DFT results

Mg5S3SeTe (Imm2) / r2SCAN+D3(BJ)-ATM / computed band gap 2.25 eV
orthorhombic ordered Na0.25K0.75Br (Cmmm) / DSH / computed band gap 7.54 eV
orthorhombic Ta2MoSi6 (C222) / GGA-PBEsol / computed band gap 0.00 eV
AuCu4In (P3m1) / r²SCAN / computed band gap 0.00 eV
monoclinic SiSTe (P21/c) / HSE06+D3(BJ) / computed band gap 2.49 eV
orthorhombic Sc4AsTe3 (Cmmm) / r²SCAN / computed band gap 0.00 eV
L10 manganese aluminum, uniaxial strain ε = +1% along [100] / HISS / computed band gap 0.00 eV
SrCaY2Au4Zn4 (C2/m), +2.4% biaxial strain in the (001) plane / SOGGA / computed band gap 0.00 eV
monoclinic Fr2CuAgSO3 (Cm) / SCAN / computed band gap 1.15 eV
cubic BeTi (Pm-3m) / HSE / computed band gap 0.00 eV
Hg4STe3 (R3m), on the lattice of Cd4STe3 / HSE / computed band gap 0.00 eV
cubic ordered Hf0.75Zr0.25IrAs (P-43m) / AM05 / computed band gap 0.00 eV
monoclinic Sb2Te2O7 (C2/m) / HSE / computed band gap 3.61 eV
trigonal Ga2AlPAs2 (P3m1), ε_biax = +1.5% in the (0001) plane, all other strains zero / GW (G0W0 from r2SCAN) / computed band gap 1.99 eV
tetragonal GaNbO4 (gallium orthoniobate) (I-4m2) / LDA (VWN) / computed band gap 1.86 eV
chalcopyrite cadmium tin diarsenide, (100) plane strained biaxially by -1% / HSE / computed band gap 0.30 eV [expt.: unstrained CdSnAs2 (I-42d): band gap = 0.26 eV]